Experimentally, NaLa2IrO6 (P21/c) has a volume of 13.35 Å³/atom (diffraction). With DFT-r2SCAN, we obtain for double perovskite NaLa2IrO6 a mean atomic volume of 13.4 Å^3/atom. Calculations on Ti15WS32 [R-3m] with r2SCANh yield a mean atomic volume of 19.5 Å^3/atom. Experimentally, RhSb3 (Im-3) has a volume of 24.59 Å³/atom (diffraction). Calculations on skutterudite RhSb3 with r2SCAN+rVV10 yield a mean atomic volume of 24.9 Å^3/atom. With r2SCAN+rVV10, we obtain for orthorhombic BaSr(O2)2 [Cmmm, orthorhombic] a mean atomic volume of 15.1 Å^3/atom. Calculations on monoclinic AgCuF3 [P21/c, monoclinic] with r2SCAN+U+rVV10 yield a mean atomic volume of 12.2 Å^3/atom. With DFT-HSE06, we obtain for Cu2GeSe2S [Cc] a mean atomic volume of 20.7 Å^3/atom. In the lab, TiC (Fm-3m) shows a volume of 10.13 Å³/atom (diffraction). With DFT (LDA), we obtain for rock-salt TiC [Fm-3m, cubic] a mean atomic volume of 9.7 Å^3/atom. Calculations on Heusler Ru2TiSn [Fm-3m, cubic] with DFT-r2SCAN yield a mean atomic volume of 15.3 Å^3/atom.